With MS2, we obtain for MoO2 in R3m a calculated bandgap energy of 0.58 eV.
With r²SCAN, we obtain for ScMoN3 in Ama2 a calculated bandgap energy of 0.95 eV.
With HSE, we obtain for rhombohedral S2 Sc3 in R-3m, #166 (+2.25% [11-20]/[0001] shear strain) a calculated bandgap energy of 0.00 eV.
With LDA, we obtain for trigonal ordered CuGaS1.5Te0.5 in P3m1, #156 a calculated bandgap energy of 0.00 eV.
Calculations on rhombohedral Al7 Bi3 P2 Sb2 in R3m, #160 with HSE yield a calculated bandgap energy of 0.18 eV.
Calculations on rhombohedral ordered MgS0.5Te0.5 in R-3m, #166 with HSE yield a calculated bandgap energy of 1.02 eV.
Calculations on rhombohedral Cr1 F6 Ni1 in R-3, #148 (in the unit cell of NiMoF6) with HSE yield a calculated bandgap energy of 2.81 eV.
With LDA, we obtain for cubic Ge4 Mn1 in Im-3m, #229 a calculated bandgap energy of 0.00 eV.
Calculations on orthorhombic Ca1 La1 Si2 in Amm2, #38 with HSE yield a calculated bandgap energy of 0.00 eV.
With HSE, we obtain for orthorhombic Cs1 Hg2 in Imma, #74 (remark: doubtful: it relaxed to a cell whose proportions differ from the given one's by over 8%) a calculated bandgap energy of 0.00 eV.
Calculations on tetragonal N6 Ti2 W3 Zr1 in P4/mmm, #123 with HISS+SOC yield a calculated bandgap energy of 0.00 eV.
Calculations on monoclinic B2 F8 Mg1 in C2/m, #12 with DD-RSH-CAM yield a calculated bandgap energy of 16.12 eV.
With HSE, we obtain for tetragonal Hg2 Pb2 S5 Zn1 in I-4m2, #119 a calculated bandgap energy of 1.40 eV.
Calculations on trigonal Cl6 In1 Mg1 Rb1 in P312, #149 (in the unit cell of RbMgBiCl6) with r²SCAN yield a calculated bandgap energy of 4.26 eV.
Calculations on monoclinic In2 Li2 S1 Se4 Zn1 in Cm, #8 with HSE yield a calculated bandgap energy of 2.44 eV.
Calculations on ScYN2 in P4mm with M06-SX yield a calculated bandgap energy of 1.26 eV.
With HISS, we obtain for trigonal Hf1 Mg1 N2 in P3m1, #156 a calculated bandgap energy of 4.07 eV.
With PBEsol+SOC, we obtain for tetragonal Si1 Ta1 in I41md, #109 (in the unit cell of TaAs) a calculated bandgap energy of 0.00 eV.
With GGA-PBEsol, we obtain for AlInP2 in Pmn21 a calculated bandgap energy of 1.45 eV. Experimentally, Al0.5In0.5P (alloy, F-43m) has a smallest direct gap of 2.69 eV (film, 5 K).
Calculations on AlN in F-43m (+4.5% uniaxial strain along [001], other dimensions held) with GW (G0W0@HSE06) yield a calculated bandgap energy of 5.14 eV. Experimentally, unstrained AlN (zinc blende, F-43m) has a band gap of 5.34 eV (indirect).
Calculations on rhombohedral Ge1 Ni1 O3 in R3c, #161 (in the unit cell of NiSnO3) with PBEsol+DMFT yield a calculated bandgap energy of 1.51 eV.
With r²SCAN, we obtain for SnPb4SeTe4 in C2/m (+1% uniaxial strain along [001]) a calculated bandgap energy of 0.61 eV.
Calculations on tetragonal ordered Mg0.2Hg0.4Zn0.4Se in I-4m2, #119 with GGA-PBEsol yield a calculated bandgap energy of 0.37 eV.
Calculations on B2 ScRu in Pm-3m, #221 with vdW-DF2 yield a calculated bandgap energy of 0.00 eV.